How well do first-principles methods describe lacunar spinel GaNb4Se8?

Volume. Calculations give 22.21 Å³/atom with DFT (r2SCAN), 22.48 Å³/atom with DFT (PBE), 21.39 Å³/atom with DFT (PBEsol) and 22.69 Å³/atom with PET-OMat-S (machine-learned potential). Measurements give 21.76 Å³/atom (diffraction).

Band gap. Calculations give 0.35 eV with hybrid DFT (HSE06), 0.00 eV with DFT (PBE), 0.00 eV with DFT (PBEsol), 0.00 eV with DFT (r2SCAN) and 0.00 eV with DFT (LDA). Experiment gives 0.12 eV (cubic lacunar spinel (high-temperature phase), single crystal, four-probe dc resistivity).

Lattice constant a. Calculations give 10.53 Å with DFT (PBE), 10.36 Å with DFT (PBEsol) and 10.48 Å with DFT (r2SCAN). In the lab it is 10.414 Å (lacunar spinel, high-temperature cubic, single crystal, 70 K, single-crystal synchrotron XRD).